Q: What does DFT-PBEsol give for monoclinic ScSbSTe2 (space group Pm)?
A: The volume is 28.1 Å³/atom.

Q: What does DFT (LDA) give for tetragonal copper gallium oxide (CuGaO2) (space group I4mm) (external pressure of 8 GPa)?
A: The mean Fermi velocity is 5.034 10⁵ m/s.

Task: estimate the DFT (LDA) result for a 2D sheet of Hf2ZrS2Se4 (both in-plane lattice constants changed by +2%).
Answer: electron affinity 5.32 eV

Q: What does DFT-r2SCAN give for trigonal TiSiC2 (space group P3m1) (remark: doubtful: it includes the strain energy of another functional's geometry)?
A: The formation energy is -0.28 eV/atom.

Q: What does LAK give for trigonal magnesium zinc oxide (MgZnO2) (space group P3m1) (-2% equibiaxial strain in (0001))?
A: The energy relative to the unstrained cell is 7.531 meV/atom and the mean in-plane stress, positive in tension is -5.083 GPa.

Q: What does rSCAN give for monoclinic Pt2Pd2GeSi3 (space group Pm)?
A: The density of states within about 0.2 eV of the Fermi level is 0.253 states/eV per atom.

Q: What does MACE-MPA-0 (machine-learned potential) give for tetragonal cadmium zirconium tin oxide (Cd2ZrSnO6) (space group P4/mmm)?
A: The volume is 13.7 Å³/atom.

Task: estimate the PBE+U result for ilmenite NiTiO3.
Answer: magnetic moment 0.00 μB/atom
Experimentally, it has a saturation moment per atom of 0.446 μB (in a saturating field, 1.5 K, pulsed-field magnetisation).